Calculated properties

compound  space group  method  result  experiment
sodium metavanadate  Pnma, no. 62  DFT (PBE)  calculated VBM–CBM gap 2.92 eV  NaVO3 (C2/c): band gap = 3.1 eV (powder, 295 K, diffuse reflectance)
C2PTa3  P63/mmc, no. 194  r2SCAN meta-GGA  volumetric mass density 13.18 g/cm³; energy above the convex hull of competing phases 57 meV/atom; cohesive energy 7.83 eV/atom; electronic DOS g(EF) 0.35 per eV per atom  -
Ba3Nb4O12  P4/mmm  r2SCAN meta-GGA  volumetric mass density 6.10 g/cm³; energy above the convex hull of competing phases 5 meV/atom; cohesive energy 6.58 eV/atom  -
KNaSe  Pnma, no. 62  HSE06 hybrid DFT  calculated minimum direct energy gap 3.11 eV  -